DFT results

HSE06 hybrid DFT predicts that SiP [P-3m1] has an average volume per atom of 23.2 Å³ per atom. In experiments on SiP (Cmc21), the volume is 20.64 Å³/atom (293 K, diffraction).
r2SCAN meta-GGA predicts that Zn(NH2)F [Pna21] has an average volume per atom of 9.8 Å³ per atom.
r2SCAN+rVV10 gives KLiBa2Ag2Po2Te4 [Pmmn] an absolute reflectance anisotropy between polarizations at 633 nm of 35 points and a color coordinate difference a* − b* of 30.
r2SCAN meta-GGA predicts that B1 N1 Ni1 Sm1 [P4/nmm, no. 129] has a ρ(300 K) of 23.7 μΩ cm.